DFT results

| crystal | symmetry | case | theory | remark | result | observed |
|---|---|---|---|---|---|---|
| Pt$_{2}$RuNiSi$_{4}$ | Pm | - | DFT (PBEsol) | doubtful: it includes the strain energy of another functional's geometry | ΔH$_{f}$ -0.7 eV per atom | - |
| Ca2BiTaO6 | P21/c | - | PBE0 | - | theoretical direct band gap 1.710 eV | - |
| IrPdGeSi | Pm | - | DFT (LDA) | - | ΔH$_{f}$ -0.6 eV per atom | - |
| MgGaAlSe$_{4}$ | I$\bar{4}$ | - | r2SCAN+D4 | - | lowest zone-center optical phonon frequency (negative if imaginary) 83.68 1/cm; average ε$_{∞}$ 5.396; direction-averaged n(0) 2.323; optical anisotropy Δn (n$_{e}$ − n$_{o}$) 0.054 | - |
| Pd$_{4}$SiGe | P$\bar{6}$m2 | - | DFT (PBE) | - | electronic density of states near the Fermi level (within about 0.2 eV) 0.477 states/eV per atom | - |
| CdInGaSe$_{4}$ | I$\bar{4}$ | - | DFT (PBE) | - | atomic volume 28 A^3/atom | - |
| Ba$_{3}$Al$_{3}$SiGe$_{2}$ | R32 | - | DFT (PBE) | - | theoretical bandgap energy 0.0 eV | - |
| HgZnSe2 | P63mc | P3m1 order with 50% unlike pairs | hybrid DFT (HSE06) | - | theoretical bandgap energy 0.7 eV | - |
| L12 NbRu$_{3}$ | Pm$\bar{3}$m | - | DFT (PBEsol) | - | bulk modulus 298 GPa | - |
| dipotassium hexabromoplatinate (K$_{2}$PtBr$_{6}$) | Fm$\bar{3}$m | pressurized to 2 GPa | SCAN | - | theoretical direct band gap 1.060 eV | - |
| WAl$_{2}$ | Fm$\bar{3}$m | using the TaAl$_{2}$ cell parameters | revTPSS | doubtful | electronic density of states near the Fermi level (within about 0.2 eV) 1.202 states/eV per atom | - |
| MoOS | P4/nmm | - | PET-OMAD-S (machine-learned potential) | doubtful: it relaxed to a cell whose proportions differ from the given one's by over 8% | atomic volume 13 A^3/atom | - |
| CaGaGeH | P3m1 | - | DFT (LDA) | - | atomic volume 16 A^3/atom | volume = 17.90 Å³/atom (diffraction) |
| KBiTiO4 | P4/nmm | - | AM05 | without LO-TO splitting | maximum zone-center phonon frequency (no LO-TO splitting) 861 1/cm | - |
| ErNbO2 | R-3m, rhombohedral | - | DFT (PBEsol) | - | atomic volume 12 A^3/atom | - |
| CoAgBr2 | R3m | - | DFT (PBEsol) | - | ΔH$_{f}$ 0.0 eV per atom | - |